Simulation summary

crystal & symmetry & case & theory & result & experimental value \\
\hline
Ba2BiTaO6 & I4/m, No. 87 & - & DFT-PBE & formation enthalpy -2.54 eV/atom & - \\
cubic CsPbBr3 & - & +5.4% shear strain between [110] and [001] & PET-OMAD-S (machine-learned potential) & ΔE vs. the undeformed cell 1.192 meV/atom; τ 0.189 GPa & - \\
Ti3AlO6 & R3, No. 146 & - & MACE-MPA-0 (machine-learned potential) & formation enthalpy -3.01 eV/atom & - \\
Ga3AlSb4 & R3m, No. 160 & - & r2SCAN+D3(BJ) & volume 28.6 Å³/atom & - \\
monoclinic MoTe2 & - & -0.5% uniaxial strain along [010] & r2SCAN+D3(BJ) & maximum distance from Te to its first-shell neighbors 2.823 Å; mean transverse strain ε_trans 0.291 % & - \\
trigonal Se & - & - & DFT (LDA) & computed Eg (direct) 0.418 eV & smallest direct gap = 1.95 eV (at an unstated temperature) \\
RbFeMo2O8 & P-3m1, No. 164 & - & DFT (LDA) & volume 15.5 Å³/atom & - \\
cubic TiC & - & -0.75% biaxial strain in the (001) plane & GFN1-xTB (tight binding) & lowest optical phonon frequency at Γ (imaginary shown as negative) 361.1 cm⁻¹ & - \\